Calculated properties

Experimentally, LuFeO3 (Pnma) has an optical gap of 2.06 eV (taking the gap as direct, at an unstated temperature, from a Tauc plot of absorbance, on a powder). At the HSE06 level, orthorhombic LuFeO3 (Pnma) (on the r2SCAN+U structure) shows a calculated band gap Eg of 3.7 eV.

When FePt (P4/mmm) is measured, the net moment is 1.7 μB/atom. At the HSEsol level, L10 iron platinum shows a magnetization M of 1.8 μB per atom.